## Zr14N15 in P-3m1, (0001) surface
RPBE results
remark: on (0001), O next to Zr, H to N
energy of H2O's fragments side by side in RPBE: -1.07 eV

## ZrTi2O6 (110) in P1
r2SCAN results
surface energy: 1.26 J/m²

## LiBaAl3N4 in I41/a
r2SCAN results
energy of formation: -1.29 eV per atom

## K2Pd3S4 in Fmmm, neutral S vacancy, S-rich
r2SCAN results
defect formation energy: 2.04 eV

## ZnGa2SiAs4 in P-42m
r²SCAN+rVV10 results
binding energy of a hydrogen-like donor: 14.3 meV
orbital radius of a hydrogen-like donor: 38.1 Å
static permittivity that screens a point charge: 13.3

## K2PdTe2 in Immm
the study of doping limits (r²SCAN+rVV10, against HSE06's band edges) results
p-type doping limit above the valence-band top: -0.98 eV
n-type doping limit below the conduction-band bottom: -0.58 eV

## LaSbSe in P4/nmm
r²SCAN+rVV10 results
net moment: 0.00 μB per atom

## Cs4Co2W2N7 in P-1
r²SCAN, with faces that a learned potential relaxed and DFT didn't results
formation energy of a 5 nm particle, from slabs that a learned potential relaxed and DFT didn't: -0.320 eV per atom

## Y2Zn3 (131) in Cmcm
r2SCAN results
work function: 3.53 eV

## Sr2Cu2CoO2S2 in I4/mmm
r2SCAN results
magnetisation: 0.00 T
lead of parallel spins over the best other order: -98 meV per magnetic atom

## AgVP2Se6 in P1
HSE06 results
computed least direct gap: 1.57 eV
computed band gap with spin-orbit coupling: 1.54 eV

## SrNiO2 in Pmmn
r²SCAN+U results
energy of formation: -2.08 eV per atom

## La2InAlO6 in Cmc2_1
r²SCAN+rVV10 results
volume: 14.3 Å³ per atom

## orthorhombic strontium stannate in Pnma, start: r²SCAN
GW (G0W0@r²SCAN) results
computed band gap: 4.08 eV
lab value: band gap 3.9 eV (powder, 295 K, UV-Vis-NIR reflectance)

## Li53N18H in P3m1, (01-11) surface
r2SCAN results
remark: may be polar
surface energy: 0.94 J/m²

## MgBeF4 in Ia-3d
r²SCAN+U, scaled to measurement results
energy of Mn²⁺'s emission from r2SCAN+U: 2.33 eV